Simulation summary

[r2SCAN] tetragonal Co4 Ti5 W1 (101) surface (P4/mmm, #123), 11.8 Å thick layer: WF = 4.1 eV
[PBEsol] tetragonal Ni2 Si2 Zr1 (I4/mmm, #139), Zr-site Nb, 1 out of 5: N(E) within ~0.4 eV of E_F = 0.612 states/eV per atom
[SevenNet-l3i5 (machine-learned potential)] orthorhombic Ca1 Cu1 La1 Te3 (Cmcm, #63), neutral Cu self-interstitial, 36-atom cell, μ_i = μ_i(pure element): formation energy = 0.6 eV
[r2SCAN] tetragonal Au1 Nb2 Ta3 (P4/mmm, #123), neutral interstitial He atom, 24 atoms per supercell: maximum displacement of a host atom from its unrelaxed position = 0.320 Å
[r2SCAN] stillwellite-type SrBPO5: mean atomic volume = 12 Å^3/atom [experimental value: volume = 11.75 Å³/atom (diffraction)]
[r2SCAN] orthorhombic Ga3 N1 P2 (010) surface (Imm2, #44), 16.4 Å thick layer: computed VBM–CBM gap = 0.7 eV
[LDA] tetragonal Au2 Ba5 O8 (I4/mmm, #139), neutral O self-interstitial, 30 atoms per supercell (remark: doubtful: the moment doesn't fit the electron count, so bands are partly filled on this k-mesh): computed width of the largest electronic gap close to E_F = 1.125 eV, computed ε(lowest unoccupied) − ε(highest occupied) = 0.000 eV
[HSE06] monoclinic Au5 Hf1 (100) surface (C2/m, #12), 13.2 Å thick layer (remark: doubtful: it includes the strain energy of another functional's geometry): surface energy per unit area = 1.1 J m-2
[PBEsol] tetragonal K2 O4 U1 (I4/mmm, #139), U-site vanadium, 20% V substitution: lattice parameter a = 4.381 Å, lattice parameter c = 12.84 Å, average distance from the impurity site to the 6 nearest atoms = 2.142 Å, relative change in volume per atom = 0.372 %
[rVV10] monoclinic Hf1 S2 Se2 Ti1 (Pm, #6): mean atomic volume = 23 Å^3/atom
[r2SCAN] tetragonal Ag2 Ru1 Sc3 (P4/mmm, #123): N(E) within ~0.4 eV of E_F = 0.642 states/eV per atom
[r2SCAN] tetragonal Cr1 N1 Nb1 (P4/nmm, #129), neutral N self-interstitial, 24-atom cell, μ_i = μ_i(pure element): formation energy = 0.1 eV
[PBEsol] tetragonal As1 In2 Sb1 (110) surface (I-42d, #122), 6.7 Å thick layer: ionization energy = 4.7 eV
[HISS] Na2ZnSiSe4 (I-4), (100) surface, 16.6 Å film: computed lowest direct bandgap = 3.682 eV
[HSE06] tetragonal B1 Be4 (P4/nmm, #129), Be-site Zn (11-fold site), 12.5% Zn substitution: N(E) within ~0.4 eV of E_F = 0.084 states/eV per atom
[PET-MAD-S 1.6 (machine-learned potential)] tetragonal C6 Nb1 Ta2 V3 (P4mm, #99), neutral Ta vacancy defect (site 2 of 2), 48-atom cell, μ_i = μ_i(pure element): formation energy = 4.7 eV
[PBEsol] tetragonal B2 Cu2 O6 Sr1 (I4/mcm, #140), Cu-site Fe, 1 out of 8 (remark: not the ground state): net μ_spin per cell = 9 Bohr magnetons, largest on-site spin moment = 2.166 Bohr magnetons
[HSE06] trigonal Ca2 In6 Mg1 (P-3m1, #164) (remark: doubtful): N(E) within ~0.2 eV of E_F = 0.329 states/eV per atom
[PET-OMat-S (machine-learned potential)] hexagonal Bi1 Ga4 In1 (11-20) surface (P6/mmm, #191), 4.7 Å thick layer: surface energy per unit area = 0.3 J m-2
[HSE06] monoclinic As2 La6 S3 Se1 (C2/m, #12), neutral S-on-As antisite, 36-atom cell, μ_i = μ_i(pure element) (remark: doubtful: it includes the strain energy of another functional's geometry): formation energy = -0.8 eV
[rSCAN] Cd2SiGePAs3 (P1): directionally averaged hole effective mass (harmonic mean) = 0.143 mₑ, energy of mixing ΔE_mix (reference states: Cd2Si2PAs3 and Cd2Ge2PAs3, both in space group C2) = -0.222 meV per atom
[PBEsol] tetragonal Ag1 Bi1 F4 (I4_1md, #109), Bi-site Sn, 1 out of 4 (remark: doubtful): net μ_spin per cell = 0.333 Bohr magnetons, largest on-site spin moment = 0.064 Bohr magnetons
[PBEsol] cubic Co8 Ge1 Mn4 Si3 (Pm-3m, #221): total magnetic moment per atom = 1.2 μ_B/atom
[HSEsol] 4H(b)-TaSe2, Ta-site Y (site 2 of 2), 1 out of 12: N(E) within ~0.4 eV of E_F = 0.438 states/eV per atom